Calculations on ilmenite iron(II) titanate with vdW-DF-cx yield a spin magnetic moment of Fe of 3.35 μB. In the lab, it shows an ordered moment of 4 μB (for Fe, approximate, neutron diffraction).
Calculations on barium gadolinium niobate [I4/m] with revPBE yield a length of lattice vector a of 6.066 angstrom and a unit-cell parameter c of 8.659 angstrom. In the lab, Ba2GdNbO6 (I4/m) shows a = 5.999, c = 8.52 Å (diffraction).
Calculations on cubic cesium lead chloride [Pm3̄m] (geometry optimized at the r²SCAN+rVV10 level) with r2SCAN+rVV10 with independent particles and HSE06's gap, where absorption reaches 1 per μm yield a calculated optical bandgap of 2.68 eV.
With r2SCAN with independent particles and HSE06's gap, we obtain for chalcopyrite zinc silicon phosphide (structure relaxed at the r²SCAN level) (remark: at long wavelengths) a refraction index of 3.01 and a birefringence δ of 0.0107. Experimentally, it has a refractive index of 3.06 (at 900 nm, in the basal plane, 300 K) and a size of the birefringence of 0.007 (at 2066 nm, 300 K).